First-principles data

Experiment gives RuSe2 (Pa-3) a volume of 17.42 Å³/atom (diffraction). When RuSe2 (ruthenium diselenide) [Pnnm, orthorhombic] is calculated with PET-OMat-S+D3(BJ) (machine-learned potential), the volume is 18.2 Å³/atom. We ran r²SCAN on ScGa2N3 [P3m1, trigonal] and found that its volume is 12.4 Å³/atom. When Mn2SeTe [P-6m2, hexagonal] ((11-20) plane strained biaxially by +0.5%) is calculated with GGA-PBE, the volume is 21.2 Å³/atom. We ran GGA-PBEsol on Ta3NiSi4 [Pm, monoclinic] ((001) plane strained biaxially by -1.5%) and found that its volume is 14.4 Å³/atom. When MoW3S8 [R3m, rhombohedral] ((0001) plane strained biaxially by -2.25%) is calculated with PBE+D3(BJ), the volume is 16.7 Å³/atom. Measurements on unstrained SiC (8-layer polytype, P63mc) find a volume of 10.34 Å³/atom (diffraction). When 8H-silicon carbide ((10-10) plane strained biaxially by +0.8%) is calculated with GGA-PBEsol, the volume is 10.5 Å³/atom. We ran PET-OMAD-S (machine-learned potential) on ZrTiTa2Ir4Si4 [Pm, monoclinic] ((001) plane strained biaxially by -1%) and found that its volume is 14.6 Å³/atom. We ran PET-MAD-S 1.6 (machine-learned potential) on CdPbS2 [P4/mmm, tetragonal] (external pressure of 4 GPa) and found that its volume is 22.3 Å³/atom. We ran rev-vdW-DF2 on Ge2SbAsTe5 [P3m1, trigonal] and found that its volume is 28.7 Å³/atom. We ran GGA-PBE on Na2Bi2Te3Se [Imm2, orthorhombic] and found that its volume is 31.9 Å³/atom. When Pb2ZnCl6 [I4/mmm, tetragonal] is calculated with PET-OMAD-S (machine-learned potential), the volume is 23.2 Å³/atom. When Hf2N2O [Cmc2_1, orthorhombic] is calculated with PBE+rVV10L, the volume is 20.1 Å³/atom. Experiment gives CoFe (Pm-3m) a volume of 11.66 Å³/atom (diffraction). We ran PET-OMat-S (machine-learned potential) on CoFe [I4_1/amd, tetragonal] and found that its volume is 11.4 Å³/atom. Measurements on TiO2 (P42/mnm) find a volume of 10.39 Å³/atom (300 K, diffraction). We ran GFN1-xTB (tight binding) on TiO2 [Pnma] (remark: doubtful: it relaxed to a cell whose proportions differ from the given one's by over 8%) and found that its volume is 14.8 Å³/atom. We ran GGA-PBEsol on CsHClF [Ima2, orthorhombic] and found that its volume is 24.1 Å³/atom. We ran GGA-PBEsol on CdMnTe2 [Cm, monoclinic] and found that its volume is 31.4 Å³/atom.